{"compound": "Pd5AlGe", "space_group": "P4/mmm, tetragonal", "method": "SCAN", "calculated band-gap energy [eV]": 0.00}
{"compound": "Fe2Pt3", "space_group": "I4/mmm, tetragonal", "system": "same cell size and shape as Fe2Ni3", "method": "BLYP", "density of states within about 0.2 eV of the Fermi energy [states/eV per atom]": 0.947, "spin polarization near EF [%]": 16.86, "largest on-site spin moment [Bohr magnetons]": 2.338}
{"compound": "chalcopyrite CuBSe2", "system": "+1.5% biaxial strain parallel to (001)", "method": "DFT-r2SCAN", "remark": "without LO-TO splitting", "highest phonon wavenumber at q = 0 (without LO–TO splitting) [cm⁻¹]": 573}
{"compound": "KSrSb", "space_group": "P6_3/mmc, hexagonal", "method": "DFT-r2SCAN", "V/N [Å^3/atom]": 35.4}
{"compound": "AuPd2In", "space_group": "P4/mmm, tetragonal", "method": "OFR2", "density of states within about 0.2 eV of the Fermi energy [states/eV per atom]": 0.189, "mean carrier speed at the Fermi energy [10⁵ m/s]": 6.213}
{"compound": "BeSnGe2P4", "space_group": "I-4, tetragonal", "method": "DFT-PBEsol", "enthalpy of formation [eV per atom]": 0.02}
{"compound": "CdHg3Te4", "space_group": "R3m, rhombohedral", "system": "pressurized to 1.5 GPa", "method": "DFT-PBEsol", "lowest zone-centre optic mode frequency (negative when imaginary) [cm⁻¹]": 16.77}
{"compound": "CeSnO4", "space_group": "P4/mmm", "system": "-4.5% biaxial strain in the (001) plane", "method": "DFT-PBEsol", "remark": "without LO-TO splitting", "highest phonon wavenumber at q = 0 (without LO–TO splitting) [cm⁻¹]": 625}
{"compound": "α-tin monosulfide", "space_group": "Pnma, orthorhombic", "system": "pressurized to 3 GPa", "method": "DFT-r2SCAN", "V/N [Å^3/atom]": 23.4, "measured": "SnS (Pnma) at ambient pressure: volume = 24.31 Å³/atom (diffraction)"}
{"compound": "Au2In2BiSb", "space_group": "P-4m2", "system": "+1% biaxial strain in the (001) plane", "method": "r2SCAN+SOC", "density of states within about 0.2 eV of the Fermi energy [states/eV per atom]": 0.366, "strain energy [meV per atom]": 1.714, "average of the two in-plane principal stresses (tension taken as positive) [GPa]": 0.939}
{"compound": "Sc8Zr2ZnIn", "space_group": "I4/mmm, tetragonal", "method": "MACE-MPA-0 (machine-learned potential)", "lowest zone-centre optic mode frequency (negative when imaginary) [cm⁻¹]": 66.81}
{"compound": "MgLa2TiO6", "space_group": "C2/m, monoclinic", "method": "MACE-MPA-0+D3(BJ) (machine-learned potential)", "enthalpy of formation [eV per atom]": -3.52}